{"formula": "CuMn2InTe4", "sg": "I-42m", "xc": "r2SCAN+rVV10", "total magnetic moment per atom [μ_B/atom]": 0.00}
{"formula": "BiMn4Rh4Sb3", "sg": "P-43m, no. 215", "xc": "WC", "total magnetic moment per atom [μ_B/atom]": 1.09}
{"formula": "antiperovskite CCo3Zn", "xc": "LDA (VWN)", "total magnetic moment per atom [μ_B/atom]": 0.18}
{"formula": "NiCu", "sg": "I41/amd", "case": "on the lattice of AuCu", "xc": "r2SCAN+rVV10", "total magnetic moment per atom [μ_B/atom]": 0.36}
{"formula": "CrNiO3", "sg": "R-3", "xc": "MS1", "total magnetic moment per atom [μ_B/atom]": 0.00}
{"formula": "AgEuFSe", "sg": "P4/nmm, no. 129", "xc": "r2SCAN+SOC", "total magnetic moment per atom [μ_B/atom]": 1.74}
{"formula": "Cr5S4", "sg": "I4/m, no. 87", "xc": "r2SCAN+rVV10", "remark": "not the ground state", "total magnetic moment per atom [μ_B/atom]": 2.21}
{"formula": "Cr2NbSi", "sg": "Ama2, no. 40", "case": "lattice fixed to that of Ta2NbSi", "xc": "HISS", "total magnetic moment per atom [μ_B/atom]": 1.33}
{"formula": "GdScO3", "sg": "Pnma", "case": "+1% uniaxial strain along [100]", "xc": "TASK", "total magnetic moment per atom [μ_B/atom]": 1.40}
{"formula": "CoCrCu2O4", "sg": "C2/m, no. 12", "case": "+2.4% (001) biaxial strain", "xc": "HISS", "total magnetic moment per atom [μ_B/atom]": 0.00}
{"formula": "stannite-type CoCu2GeSe4", "xc": "DFT (PBEsol)", "total magnetic moment per atom [μ_B/atom]": 0.00}
{"formula": "Co2ScTi", "sg": "I4/mmm, no. 139", "xc": "vdW-DF-C09", "total magnetic moment per atom [μ_B/atom]": 0.21}
{"formula": "CsErS2", "sg": "R-3m, no. 166", "xc": "HSEsol", "total magnetic moment per atom [μ_B/atom]": 0.75}
{"formula": "AuFeO2", "sg": "R-3m, no. 166", "xc": "HSE06 hybrid DFT", "total magnetic moment per atom [μ_B/atom]": 1.25}
{"formula": "CoPt3", "sg": "I4/mmm", "experiment": "Co0.25Pt0.75 (Pm-3m): saturation moment per atom = 0.61 μB", "xc": "r2SCAN+SOC", "total magnetic moment per atom [μ_B/atom]": 0.71}
{"formula": "Mg2Ti3", "sg": "R-3m, no. 166", "case": "-2.4% (0001) biaxial strain", "xc": "DFT (PBEsol)", "total magnetic moment per atom [μ_B/atom]": 0.37}